Computed values

With r2SCAN+rVV10+SOC, we obtain for cubic Co1 Sn2 [Fm-3m, cubic] (-0.5% biaxial strain in the (001) plane) a volume per atom of 18.9 Å³/atom. Measurements on unstrained Co1 Sn2 (I4/mcm) find a volume of 18.42 Å³/atom (diffraction).
With r2SCAN+D3(BJ)-ATM, we obtain for monoclinic Cs1 Mg1 Na1 O2 [C2/c, monoclinic] a ΔEf of -1.96 eV per atom.